CeIrGe3 (I4mm): calculated and measured properties

### Band gap
| source | value | notes |
|---|---|---|
| measured | 0 eV | BaNiSn3 type, a metal, no gap |
| PBEsol+SOC | 0.00 eV | calculated |
| v2-sregTM | 0.00 eV | calculated |
| HSE06 | 0.00 eV | calculated |
| HISS | 0.00 eV | calculated |
| r²SCAN | 0.00 eV | calculated |
| MS1 | 0.00 eV | calculated |
| PBEsol | 0.00 eV | calculated |
| LDA | 0.00 eV | calculated |

### Lattice constant c
| source | value | notes |
|---|---|---|
| measured | 10.032 Å | BaNiSn3 type |
| measured | 10.024 Å | single crystal, 300 K, single-crystal X-ray diffraction |
| PBEsol | 9.962 Å | calculated |

### Lattice constant a
| source | value | notes |
|---|---|---|
| measured | 4.401 Å | single crystal, 300 K, single-crystal X-ray diffraction |
| measured | 4.409 Å | - |
| PBEsol | 4.371 Å | calculated |